DFT results

TiCl3 in C2/c by DFT (r2SCAN) -> largest local spin magnetic moment μ_spin 0.826 μ_B
calcium iridium oxide CaIrO4 in P2_1/c, no. 14, (010) face, 7.7 Å thin film by hybrid DFT (HSE06) (remark: doubtful) -> largest local spin magnetic moment μ_spin 0.901 μ_B
calcium nickel oxide CaNi4O8 in R-3m, no. 166, P_{O} center (site 2 of 2), doped with 12.5% phosphorus by DFT (PBEsol) (remark: doubtful: the cells may differ in a second way, such as a distortion that only some of them made, so their differences needn't come from the stated change) -> largest local spin magnetic moment μ_spin 0.437 μ_B
lithium dysprosium selenide LiDySe2 in R-3m, no. 166, (11-20) face, 4.0 Å thin film by PBEsol+D3(BJ)+U -> largest local spin magnetic moment μ_spin 4.959 μ_B
NiC2N2S2 in C2/m, no. 12 by PBEsol+SOC -> largest local spin magnetic moment μ_spin 1.287 μ_B, largest single-atom μ_orb (magnitude) 0.102 μ_B [experiment: ordered moment 1.75 μB (for Ni, 1.5 K, neutron powder diffraction)]
intermetallic Mg3Sc4Rh(110) surface in P4/mmm, no. 123, 6.9 Å thin film by r²SCAN+D3(BJ)-ATM (remark: doubtful) -> largest local spin magnetic moment μ_spin 0.293 μ_B
cesium potassium osmium oxide Cs2K2OsO4 in C2/m, no. 12 by SCAN+rVV10 -> largest local spin magnetic moment μ_spin 1.303 μ_B
M-fergusonite samarium niobate(010) surface, 5.5 Å thin film by MVS -> largest local spin magnetic moment μ_spin 4.884 μ_B
NaBiHf2O6 in C2/m, Nb substituting for Hf, 1 in 6 by AK13 (remark: doubtful: differences from other cells or methods may come from unequal k-meshes, smearings or other settings) -> largest local spin magnetic moment μ_spin 0.879 μ_B
NaNiAsO4 in R-3, no. 148 by r²SCAN+rVV10 -> largest local spin magnetic moment μ_spin 1.686 μ_B
strontium copper manganese selenide SrCuMnSe3 in Cmcm, no. 63, (110) face, 3.7 Å thin film by DFT (PBEsol) -> largest local spin magnetic moment μ_spin 3.732 μ_B
Rb2ZnGe in Cmcm, neutral Ge vacancy, 32-atom cell by WC -> largest local spin magnetic moment μ_spin 0.000 μ_B
intermetallic FeIr4ZnGa2 in P4/mmm, no. 123 by DFT (r2SCAN) -> largest local spin magnetic moment μ_spin 3.441 μ_B
intermetallic MnFe3Co in Imm2, no. 44 by HSEsol (remark: doubtful: the result may owe much to the strain of another method's geometry) -> largest local spin magnetic moment μ_spin 3.497 μ_B
disilicon dinitride oxide in Cmc2_1, no. 36, Mo_{Si} center, substitution level 1/24 by hybrid DFT (HSE06) (remark: doubtful: two programs disagree under PBEsol) -> largest local spin magnetic moment μ_spin 1.065 μ_B
francium chromium selenide FrCrSe2 in R-3m, no. 166, (11-20) face, 3.9 Å thin film by DFT (r2SCAN) -> largest local spin magnetic moment μ_spin 3.120 μ_B
indium manganese fluoride InMnF3 in C2/m, no. 12 by LDA+U (remark: not the ground state) -> largest local spin magnetic moment μ_spin 4.674 μ_B
calcium iron nitride Ca3FeN3 in Cmcm, no. 63, (001) face, 9.9 Å thin film by HISS -> largest local spin magnetic moment μ_spin 2.463 μ_B
alpha-CuI2O6 by DFT (r2SCAN) -> largest local spin magnetic moment μ_spin 0.703 μ_B
artroeite (H2PbAlO2F3), N_{O} center (3-fold site), substitution level 1/8 by DFT (PBEsol) (remark: doubtful: the result may have an error that comes from the set-up or the analysis) -> largest local spin magnetic moment μ_spin 0.215 μ_B
LiLa2RuO6 in C2/m by TM (remark: not the ground state) -> largest local spin magnetic moment μ_spin 1.936 μ_B [experiment: LiLa2RuO6 (P21/c): ordered moment 2.2 μB (for Ru, give or take 0.2, by neutron diffraction)]
In2Al5As5Sb2 in Cm, no. 8, neutral V_{Sb} center (site 2 of 2), supercell of 42 atoms by r²SCAN+D4 -> largest local spin magnetic moment μ_spin 0.090 μ_B
actinium iron nitride Ac2FeN3 in Immm, no. 71 by MS-B86bl -> largest local spin magnetic moment μ_spin 2.433 μ_B
SrCoSeO6(11-20) surface in P312, no. 149, 9.7 Å thin film by r²SCAN+rVV10 -> largest local spin magnetic moment μ_spin 1.943 μ_B
strontium uranium copper sulfide Sr2UCu2S5 in C2/m, no. 12, (010) face, 5.9 Å thin film by DFT (PBEsol) -> largest local spin magnetic moment μ_spin 2.131 μ_B
iron nickel germanide Fe5Ni6Ge in Immm, no. 71, (001) face, 5.2 Å thin film by hybrid DFT (HSE06) (remark: doubtful: the cells may be in different spin or electronic states, so their differences needn't come from the stated change) -> largest local spin magnetic moment μ_spin 3.389 μ_B
FeGe2 in I4/mcm, (100) surface, 5.8 Å film by hybrid DFT (HSE06) -> largest local spin magnetic moment μ_spin 2.714 μ_B
hübnerite (manganese tungstate) by DFT (r2SCAN) -> largest local spin magnetic moment μ_spin 4.471 μ_B [experiment: ordered moment 4.42 μB (for Mn)]
LaCu2O4 in I41/a, Hg substituting for Cu, 1 in 8 by hybrid DFT (HSE06) (remark: doubtful: the cells may differ in a second way, such as a distortion that only some of them made, so their differences needn't come from the stated change) -> largest local spin magnetic moment μ_spin 0.712 μ_B
InCrO3 in Pnma, (100) surface, 10.7 Å film by hybrid DFT (HSE06) (remark: not the ground state) -> largest local spin magnetic moment μ_spin 2.584 μ_B
gadolinium thallium telluride GdTl9Te6 in I4/m, no. 87 by DFT (r2SCAN) -> largest local spin magnetic moment μ_spin 7.062 μ_B
Na2Te3Mo3O16 in C2, no. 5, neutral Li_{i} center, supercell of 24 atoms by r²SCAN+rVV10 (remark: doubtful: the result may have an error that comes from the set-up or the analysis) -> largest local spin magnetic moment μ_spin 0.392 μ_B